Formula & Space group & System & Theory & Result & expt. \\
\hline
Pt2Cu4Al & R3m & - & GGA-PBEsol & D(E) averaged from about 0.2 eV below to about 0.2 eV above EF 0.390 states/eV per atom & - \\
UCuP2 & I4/mmm & +4.5% biaxial strain in the (001) plane & GGA-PBEsol & D(E) averaged from about 0.2 eV below to about 0.2 eV above EF 1.510 states/eV per atom; spin polarisation near the Fermi level 67.23 %; maximum atom-resolved spin moment 1.225 Bohr magnetons; energy difference ΔE with respect to the unstrained lattice 30.24 meV/atom; mean in-plane stress σ∥ (positive = tensile) 6.398 GPa & - \\
double perovskite WCoBa2O6 & - & - & GGA-PBEsol & D(E) averaged from about 0.2 eV below to about 0.2 eV above EF 0.465 states/eV per atom; spin polarisation near the Fermi level -99.92 %; maximum atom-resolved spin moment 2.587 Bohr magnetons & ordered moment = 2 μB (cubic double perovskite, rock-salt ordered, powder, for Co, 2 K, neutron diffraction) \\
Ga2GeN & P63/mmc & at 3 GPa & BEEF-vdW & D(E) averaged from about 0.2 eV below to about 0.2 eV above EF 0.360 states/eV per atom & - \\
PdPtCo2 & P4/mmm & uniaxial strain ε = +1% along [001] & DFT-LDA & D(E) averaged from about 0.2 eV below to about 0.2 eV above EF 1.145 states/eV per atom; spin polarisation near the Fermi level -65.88 %; maximum atom-resolved spin moment 1.851 Bohr magnetons; spin-orbit-induced magnetic anisotropy energy (positive for an easy axis) 0.490 meV/atom; MAE density (easy axis if positive) 6.276 MJ/m³; M_orb for the most magnetic atomic species 0.100 Bohr magnetons & - \\
Sn2IrLi & Cmcm & - & SCAN & D(E) averaged from about 0.2 eV below to about 0.2 eV above EF 0.348 states/eV per atom & - \\
BaNiO3-type TiBaSe3 & - & uniaxial strain ε = +2% along [0001] & DFT-LDA & D(E) averaged from about 0.2 eV below to about 0.2 eV above EF 0.335 states/eV per atom; energy difference ΔE with respect to the unstrained lattice 2.617 meV/atom; uniaxial stress σ (positive in tension) 1.909 GPa & - \\
WNb & R-3m & - & GGA-PBEsol & D(E) averaged from about 0.2 eV below to about 0.2 eV above EF 1.163 states/eV per atom; average band velocity magnitude at EF 4.940 10⁵ m/s; energy difference ΔE with respect to the Cmme phase 471.6 meV/atom & - \\
CrMoN2 & P4/mmm & - & LDA+SOC & D(E) averaged from about 0.2 eV below to about 0.2 eV above EF 0.760 states/eV per atom; maximum atom-resolved spin moment 2.030 Bohr magnetons; maximum absolute local orbital moment 0.040 Bohr magnetons & - \\
Pd2Co3Pt2Ni & I-4m2 & - & HSE & D(E) averaged from about 0.2 eV below to about 0.2 eV above EF 0.374 states/eV per atom; spin polarisation near the Fermi level -41.22 %; maximum atom-resolved spin moment 2.428 Bohr magnetons & - \\
Al4Co5Si & P4/mmm & - & GGA-PBEsol & D(E) averaged from about 0.2 eV below to about 0.2 eV above EF 0.519 states/eV per atom; maximum atom-resolved spin moment 0.468 Bohr magnetons & - \\
CoPtCu5 & Cm & -1% biaxial strain in the (001) plane & GGA-PBEsol & D(E) averaged from about 0.2 eV below to about 0.2 eV above EF 0.714 states/eV per atom; spin polarisation near the Fermi level -52.15 %; maximum atom-resolved spin moment 1.557 Bohr magnetons; energy difference ΔE with respect to the unstrained lattice 2.201 meV/atom; mean in-plane stress σ∥ (positive = tensile) -2.994 GPa & - \\